DFT results

## KEuPSe4 (P21/m, No. 11)
r²SCAN results
unit cell dimension a: 6.876 Å
c-axis lattice parameter: 9.060 Å
angle between the a and c axes: 107.50 °
experiment: a = 6.847, b = 6.952, c = 9.044 Å (crystal structure refinement, on the paper's own axes)

## cubic Laves phase LuIr2
OFR2 results
volume per atom: 17 Å3/atom
experiment: volume = 17.18 Å³/atom (diffraction)

## 211 MAX phase V2AlC
vdW-DF2 results
remark: without LO-TO splitting
highest-frequency Γ mode without LO–TO splitting: 635 1/cm

## cubic VO, on the r2SCAN+U structure
G0W0@HSE06 results
calculated direct band gap: 3.70 eV

## sphalerite ZnTe
GGA-PBE results
calculated band gap: 1.0 eV
experiment: band gap = 2.25 eV (zinc blende)

## skutterudite IrSb3
r²SCAN results
cohesive energy E_coh: 4.07 eV atom⁻¹

## ThSi2 (P6/mmm)
LDA results
heat of formation: -0.7 eV atom⁻¹
experiment: formation enthalpy = -174.1 kJ/mol (hexagonal, 298 K)

## K2Cd(CN)4 (Fd-3m)
PBE0 results
heat of formation: -0.1 eV atom⁻¹

## scheelite LiYF4
r²SCAN results
speed of sound for longitudinal waves: 5.75 km/s
shear wave velocity: 2.90 km/s
Debye temperature: 420 K

## CuV2S4 (Fd-3m)
r2SCAN+D4 results
unit cell dimension a: 9.821 Å
experiment: a = 9.824 Å (spinel)

## LiGaO2 (Pna21, No. 33), on the r2SCAN structure
HSE results
remark: on the structure from r²SCAN
electronic contribution to the dielectric constant: 2.99
experiment: electronic permittivity = 3.027 (along a, ellipsometry)

## LuCo3 (R-3m, No. 166)
BLYP results
local spin moment on Lu: 0.16 μB
local spin moment on Co: 1.50 μB

## Cr5Ge3 (I4/mcm, No. 140)
BEEF-vdW results
heat of formation: 0.0 eV atom⁻¹

## CeCo3B2 (P6/mmm, No. 191)
r2SCAN+D3 results
speed of sound for longitudinal waves: 6.68 km/s
shear wave velocity: 3.89 km/s
Debye temperature: 579 K
experiment: Debye temperature = 278 K (calorimetric, specific heat)

## CsIO3 (R3m, No. 160)
SCAN results
heat of formation: -1.1 eV atom⁻¹
experiment: CsIO3 (phase not stated): formation enthalpy = -526.3 kJ/mol, or -1.091 eV/atom (298 K)

## GdMnO3 (Pnma)
vdW-DF3-opt2 results
volume per atom: 11 Å3/atom
experiment: volume = 11.59 Å³/atom (diffraction)